Simulation summary

r2SCAN run on tetragonal Al2Ir (P4/mmm, no. 123) finished: mean atomic volume = 16.9 Å³ per atom
PBEsol run on tetragonal Sc2AlN3 (I4/mmm, no. 139) finished: mean atomic volume = 10.4 Å³ per atom
RPBE run on MgCdS2 (P3m1), +3% uniaxial strain along [0001] finished: mean atomic volume = 26.0 Å³ per atom
SCAN run on zinc blende mercuric telluride, under an applied pressure of 8 GPa finished: mean atomic volume = 29.9 Å³ per atom [experiment: HgTe (F-43m) at ambient pressure: volume 34.01 Å³/atom (diffraction)]
PBEsol run on tetragonal W2GeSi3 (P4mm, no. 99) finished: mean atomic volume = 13.7 Å³ per atom
PET-OMAD-S (machine-learned potential) run on VIr3 (Pm-3m) finished: mean atomic volume = 13.6 Å³ per atom [experiment: volume 13.83 Å³/atom (diffraction)]
PBEsol run on cubic gallium(III) phosphide, -1.5% isotropic strain within the (001) plane finished: mean atomic volume = 19.8 Å³ per atom [experiment: unstrained GaP (F-43m): volume 20.24 Å³/atom (diffraction)]
PET-OMat-S (machine-learned potential) run on rutile SnO2 (P42/mnm), +1.5% biaxial strain in the (001) plane finished: mean atomic volume = 12.9 Å³ per atom [experiment: unstrained SnO2 (P42/mnm): volume 11.97 Å³/atom (diffraction)]
PBEsol run on Cs3NaI4 (Pm-3m) finished: mean atomic volume = 51.8 Å³ per atom
PBE run on tetragonal CuAl3 (I4/mmm, no. 139) finished: mean atomic volume = 15.2 Å³ per atom
PBEsol run on WC-type niobium mononitride finished: mean atomic volume = 10.6 Å³ per atom [experiment: volume 10.44 Å³/atom (diffraction)]
PET-OMAD-S (machine-learned potential) run on rhombohedral Al2PAs (R3m, no. 160) finished: mean atomic volume = 21.6 Å³ per atom
rigid-ion Morse (force field) run on rock-salt SrO (Fm-3m), -0.5% biaxial strain in the (111) plane finished: mean atomic volume = 16.9 Å³ per atom [experiment: unstrained SrO (Fm-3m): volume 17.18 Å³/atom (diffraction)]
PET-OMat-S (machine-learned potential) run on hexagonal Ti2Li (P6_3/mmc, no. 194) finished: mean atomic volume = 16.3 Å³ per atom
vdW-DF-cx run on rhombohedral KO3Br (R3m, no. 160) finished: mean atomic volume = 16.4 Å³ per atom [experiment: volume 16.95 Å³/atom (diffraction)]
PET-MAD-S 1.6 (machine-learned potential) run on bcc metallic lithium finished: mean atomic volume = 21.4 Å³ per atom [experiment: volume 21.05 Å³/atom (20 K, diffraction)]
r2SCAN+rVV10 run on orthorhombic silicon disulfide (Ibam, no. 72), +3.6% [100] uniaxial strain finished: mean atomic volume = 24.4 Å³ per atom [experiment: unstrained SiS2 (Ibam): volume 24.65 Å³/atom (diffraction)]
PBEsol run on rock-salt ZrC (Fm-3m) finished: mean atomic volume = 12.7 Å³ per atom [experiment: volume 12.98 Å³/atom (298 K, diffraction)]
r2SCAN run on tetragonal Nb3Al5 (P4/mmm, no. 123) finished: mean atomic volume = 16.3 Å³ per atom
r2SCAN run on hexagonal TaNbB2 (P-6m2, no. 187) finished: mean atomic volume = 14.6 Å³ per atom
PET-OMAD-S+D3(BJ) (machine-learned potential) run on tetragonal Be2TeSe (P-4m2, no. 115) finished: mean atomic volume = 18.8 Å³ per atom
PBEsol run on niobium indium carbide MAX phase (P6_3/mmc, no. 194) finished: mean atomic volume = 15.5 Å³ per atom
r2SCAN run on B2 TaMo finished: mean atomic volume = 16.6 Å³ per atom
PBEsol run on tetragonal NbIn (I4_1/amd, no. 141) finished: mean atomic volume = 19.1 Å³ per atom
PBE run on CrB-type scandium monosilicide finished: mean atomic volume = 18.2 Å³ per atom
MACE-MPA-0 (machine-learned potential) run on LiPN2 (I-42d), +2% uniaxial strain along [100] finished: mean atomic volume = 9.6 Å³ per atom [experiment: unstrained LiPN2 (I-42d): volume 9.31 Å³/atom (diffraction)]
LDA run on tetragonal Zn2SeTe (P-4m2, no. 115) finished: mean atomic volume = 24.0 Å³ per atom
PET-OMAD-S (machine-learned potential) run on cubic RbW (Pm-3m, no. 221) finished: mean atomic volume = 24.9 Å³ per atom
PW91 run on rock-salt TiN (Fm-3m), at 1.5 GPa finished: mean atomic volume = 9.5 Å³ per atom [experiment: TiN (Fm-3m) at ambient pressure: volume 9.49 Å³/atom (diffraction)]
PBE run on tetragonal SnGeSi4 (I-4m2, no. 119), +1.5% isotropic strain within the (001) plane finished: mean atomic volume = 23.6 Å³ per atom
r2SCAN run on tetragonal YNi2B2C (yttrium nickel borocarbide) (I4/mmm, no. 139), -1% isotropic strain within the (001) plane finished: mean atomic volume = 10.6 Å³ per atom
MEAM (force field) run on face-centered cubic iridium, +2.4% [001] uniaxial strain finished: mean atomic volume = 14.3 Å³ per atom [experiment: unstrained Ir (Fm-3m): volume 14.15 Å³/atom (diffraction)]